DFT results

PBE+D3 predicts that Rb4Ge(P2Se6)2 [Pca21, orthorhombic] has a cell volume per atom of 29 Å^3/atom. In the lab, Rb4Ge(P2Se6)2 (Pca21) shows a volume of 30.18 Å³/atom (293 K, diffraction). optB88-vdW predicts that ZnAs [Pbca] has an a of 5.780 angstrom, a b of 7.291 angstrom and a c lattice constant of 7.619 angstrom. Measurements on it find a = 5.661, b = 7.277, c = 7.56 Å (100 K, diffraction, on the paper's own axes). PBEsol with ACBN0's U's gives sillenite-type Bi12TiO20 (using the r²SCAN-relaxed structure) a calculated band gap Eg of 3.5 eV. As measured, it has a band gap of 3.1 eV (sillenite, single crystal). optB86b-vdW predicts that lithium fluoride has a cell volume per atom of 8 Å^3/atom. Experimentally, it has a volume of 8.17 Å³/atom (diffraction).